{"formula": "triclinic Ta2Sb2SO", "sg": "P-1", "xc": "MACE-MPA-0 (machine-learned potential)", "mean atomic volume [A^3/atom]": 20.7}
{"formula": "rhombohedral Ni3N2", "sg": "R-3c", "xc": "GGA-PBEsol", "mean atomic volume [A^3/atom]": 9.1}
{"formula": "rhombohedral Fe4CoIn2", "sg": "R-3m", "case": "ε_[0001] = +1.5%, uniaxial", "xc": "GGA-PBEsol", "mean atomic volume [A^3/atom]": 13.5}
{"formula": "monoclinic ScTaS4", "sg": "P2/m", "xc": "r2SCAN+D3(BJ)+SOC", "mean atomic volume [A^3/atom]": 21.1}
{"formula": "orthorhombic K2SI3Br3", "sg": "Fmm2", "case": "+2.4% biaxial strain parallel to (001)", "xc": "GGA-PBEsol", "mean atomic volume [A^3/atom]": 33.9}
{"formula": "rhombohedral RbKSrCr2O8", "sg": "R3m", "case": "+4.5% biaxial strain parallel to (0001)", "xc": "r²SCAN", "mean atomic volume [A^3/atom]": 16.4}
{"formula": "rhombohedral Fe2NiB3", "sg": "R32", "xc": "r²SCAN", "remark": "doubtful: a missing or small moment may come from starting with too little spin, or none", "mean atomic volume [A^3/atom]": 8.3}
{"formula": "trigonal InAlPAs", "sg": "P3m1", "case": "ε_[1-100] = +1.5%, uniaxial", "xc": "PET-OMAD-S+D3(BJ) (machine-learned potential)", "mean atomic volume [A^3/atom]": 23.5}
{"formula": "monoclinic Cd2Hg2ZnSe3S2", "sg": "Cm", "case": "+2% biaxial strain parallel to (100)", "xc": "GGA-PBEsol", "mean atomic volume [A^3/atom]": 26.2}
{"formula": "WNi7", "sg": "Fm-3m", "case": "+0.8% uniaxial strain along [111]", "xc": "SevenNet-l3i5 (machine-learned potential)", "mean atomic volume [A^3/atom]": 11.3}
{"formula": "hexagonal BaAg2", "sg": "P6/mmm", "xc": "r²SCAN", "mean atomic volume [A^3/atom]": 29.7, "experiment": "BaAg2 (Imma): volume = 27.99 Å³/atom (293 K, diffraction)"}
{"formula": "orthorhombic Hf6CrOsRu4", "sg": "Immm", "xc": "GGA-PBEsol", "mean atomic volume [A^3/atom]": 16.5}